Compound & Symmetry & System & experiment & Functional & Calculated smallest direct gap [eV] \\
\hline
orthorhombic ordered Sn$_{0.5}$Si$_{0.5}$O$_{2}$ & No. 65 & biaxially strained by +3% in the (001) plane & - & GW (G0W0 from LDA) & 3.726 \\
tetragonal GeMgO$_{2}$ & No. 99 & - & - & HSE06@PBE & 2.937 \\
h-BN & - & (0001) plane strained biaxially by -1.5%, remaining dimensions unchanged & BN (hexagonal (h-BN), P63/mmc): smallest direct gap 6.45 eV (film, doped, 300 K, photocurrent excitation spectroscopy) & GLLB-SC & 6.538 \\
orthorhombic GeO$_{2}$SiSr$_{6}$ & No. 51 & biaxially strained by +2.4% in the (001) plane & - & DFT-PBE & 0.257 \\